Calculated properties

Compound	Space group	System	Functional	Result	observed
foordite tin niobate	-	-	r²SCAN	cell parameter a 17.17 Å; cell parameter along the b axis 4.890 Å; unit-cell edge length c 5.585 Å; density 5.674 g cm⁻³; β (conventional cell) 91.39 degrees	SnNb2O6 (C2/c): a = 17.12 Å (film, 20 nm, X-ray diffraction, on the paper's own axes)
triclinic C4H20B4Cl2N2O6	No. 2	uniaxial strain ε = +0.8% along [010]	HSE06+D3	cell parameter a 5.243 Å; cell parameter along the b axis 8.628 Å; unit-cell edge length c 9.163 Å; density 1.411 g cm⁻³; ⟨dNN⟩ 1.152 Å; minimum first-shell distance around H 0.982 Å	-
orthorhombic CrSb2 (chromium diantimonide)	No. 34	-	PBEsol	cell parameter a 5.946 Å; cell parameter along the b axis 6.802 Å; unit-cell edge length c 3.252 Å; density 7.460 g cm⁻³; ⟨dNN⟩ 2.653 Å; minimum first-shell distance around Cr 2.653 Å	CrSb2 (loellingite, Pnnm): density = 7.24 g/cm³
hexagonal BaSrRu2O6	No. 194	at 6 gigapascals	r²SCAN	cell parameter a 5.595 Å; unit-cell edge length c 9.288 Å; density 6.900 g cm⁻³; ⟨dNN⟩ 2.133 Å; minimum first-shell distance around O 1.954 Å; longest center-to-vertex distance in the O coordination polyhedron 1.988 Å	-
Hf5Ge3	P63/mcm	at 4 GPa	r²SCAN	cell parameter a 7.878 Å; unit-cell edge length c 5.468 Å; density 12.55 g cm⁻³; ⟨dNN⟩ 2.706 Å; minimum first-shell distance around Ge 2.697 Å; longest center-to-vertex distance in the Ge coordination polyhedron 3.239 Å	Hf5Ge3 (P63/mcm) at ambient pressure: a = 7.938, c = 5.549 Å
trigonal LaYSn2Sb2O12	No. 157	+2.25% (0001) biaxial strain	r²SCAN	cell parameter a 5.441 Å; unit-cell edge length c 9.911 Å; density 5.885 g cm⁻³; ⟨dNN⟩ 2.073 Å; minimum first-shell distance around La 2.331 Å; longest center-to-vertex distance in the La coordination polyhedron 2.331 Å	-
monoclinic C8H18N2Te4	No. 12	-1.5% (100) biaxial strain	r2SCAN+D3(BJ)	cell parameter a 16.29 Å; cell parameter along the b axis 7.366 Å; unit-cell edge length c 7.297 Å; density 2.481 g cm⁻³; ⟨dNN⟩ 1.229 Å; minimum first-shell distance around H 1.055 Å	-
trigonal In2Al6As7Sb	No. 156	-	r²SCAN	cell parameter a 4.111 Å; unit-cell edge length c 27.26 Å; density 4.320 g cm⁻³; ⟨dNN⟩ 2.508 Å	-
trigonal Cd3ZnS3Te	No. 156	uniaxial strain ε = +1% along [11-20]	r²SCAN	cell parameter a 4.175 Å; unit-cell edge length c 13.81 Å; density 4.956 g cm⁻³; ⟨dNN⟩ 2.508 Å; minimum first-shell distance around Te 2.750 Å; longest center-to-vertex distance in the Te coordination polyhedron 2.817 Å	-
tetragonal La3Mg4Lu	No. 123	+2.25% (001) biaxial strain	r²SCAN	cell parameter a 3.972 Å; unit-cell edge length c 15.41 Å; density 4.705 g cm⁻³; ⟨dNN⟩ 3.380 Å; minimum first-shell distance around La 3.439 Å; longest center-to-vertex distance in the La coordination polyhedron 3.972 Å	-
hexagonal He (helium)	No. 194	at 1.5 gigapascals	HSE06+D3	cell parameter a 2.413 Å; unit-cell edge length c 3.955 Å; density 0.667 g cm⁻³; ⟨dNN⟩ 2.413 Å; avg. NN distance at the He site (12 neighbors) 2.416 Å	-
IrCoAl2	P4/mmm	+2% biaxial strain in the (001) plane	r²SCAN	cell parameter a 2.989 Å; unit-cell edge length c 5.715 Å; density 9.924 g cm⁻³; ⟨dNN⟩ 2.528 Å; minimum first-shell distance around Co 2.505 Å; longest center-to-vertex distance in the Co coordination polyhedron 2.505 Å	-
tetragonal NaLiRaSnSe4	No. 82	-1.6% (001) biaxial strain	HSE06	cell parameter a 7.255 Å; unit-cell edge length c 8.808 Å; density 4.947 g cm⁻³; ⟨dNN⟩ 2.682 Å; minimum first-shell distance around Ra 3.415 Å; longest center-to-vertex distance in the Ra coordination polyhedron 3.589 Å	-
trigonal Ag2Cr2TiSe6	No. 162	-	PBEsol	cell parameter a 6.260 Å; unit-cell edge length c 6.494 Å; density 6.341 g cm⁻³; ⟨dNN⟩ 2.574 Å	-
tetragonal Sr2Cr3As2O2	No. 139	ferromagnetically ordered	PBEsol	cell parameter a 3.951 Å; unit-cell edge length c 18.61 Å; density 5.868 g cm⁻³; ⟨dNN⟩ 2.312 Å	Sr2Cr3As2O2 (tetragonal Sr2Mn3As2O2-type, I4/mmm): a = 4.008, c = 18.83 Å (300 K, powder XRD Rietveld refinement)
tetragonal Ru2RhAl3	No. 123	-	r²SCAN	cell parameter a 2.977 Å; unit-cell edge length c 8.963 Å; density 8.070 g cm⁻³; ⟨dNN⟩ 2.570 Å	-